First-principles data

Compound; Symmetry; Case; experiment; Functional; Volume [Å³ per atom]
monoclinic Ca7MgV8O16; #12; -; -; HSE06; 11.3
trigonal BaAl2Ti2O8; #147; -; -; r²SCAN; 16.4
tetragonal IrTaO4; #109; -; -; r²SCAN+rVV10; 11.3
cubic Fe64GeSi63; #221; no spin; -; r²SCAN; 10.2
Zn2Ga(BC4N4)3(CN)4; P3m1; -; -; r²SCAN+rVV10; 15.9
CaMn(CO3)2; R-3; -; -; r²SCAN+rVV10; 11.0
orthorhombic Sc12MgCo5; #71; -; -; r²SCAN; 19.8
cubic Mn2RuGe; #216; -; -; r²SCAN; 13.5
monoclinic C6H5N3; #11; -; volume = 10.31 Å³/atom (120 K, diffraction); r²SCAN; 10.9
tetragonal NiCu2Zn5; #139; -; -; r²SCAN+rVV10; 12.3
hexagonal CaC12; #191; -; -; r²SCAN+rVV10; 9.5
Cu2BeGeS4; Pmn21; no spin; -; r²SCANh; 17.1
monoclinic Mn2O(BO3); #14; -; -; HSE06; 10.3
rhombohedral Hg3In2Se6; #146; -; -; HSEsol; 28.6
tetragonal RbLaS4; #125; -; -; r²SCAN+rVV10; 26.0
Cu2ZnSiTe2S2; C2; -; -; r²SCAN; 22.1
tetragonal Hf2ReB2; #127; -; -; r²SCAN; 13.0
trigonal Zn5Te4Se; #156; -; -; r²SCAN+rVV10; 27.0
monoclinic Ag2B2SeS3; #5; -; -; r²SCAN; 16.8
SrAlSiN3; P21; -; -; r²SCAN; 12.2
monoclinic Hf15Ge16Bi; #8; -; -; r²SCAN; 18.6
antiperovskite Ca3BiN; Pm-3m; -; volume = 23.36 Å³/atom (diffraction); r²SCAN+rVV10; 23.0
tetragonal Os5ZnGe4; #123; -; -; r²SCAN; 13.8
alpha-EuB2O4; -; -; volume = 12.34 Å³/atom (diffraction); r²SCAN; 12.2
tetragonal Li6Si2O7; #113; -; volume = 9.68 Å³/atom (diffraction); r²SCAN; 9.6
tetragonal LiBiO2; #129; -; LiBiO2 (Ibam): volume = 14.51 Å³/atom (diffraction); rev-vdW-DF2; 14.0
orthorhombic Zn2Ni11O13; #71; -; -; r²SCAN+U; 9.2
monoclinic Ra3LaO4; #12; -; -; PBEsol; 20.8
lithium niobate-type MgTiO3; -; -; MgTiO3 (R-3): volume = 10.26 Å³/atom (diffraction); HSE06; 10.1
Y7Cu3Te12; P1; -; -; r²SCAN; 31.3
B2 TiCo; #221; no spin; -; r²SCAN; 12.8
tetragonal CuCdGaS3; #122; -; -; r²SCAN; 20.6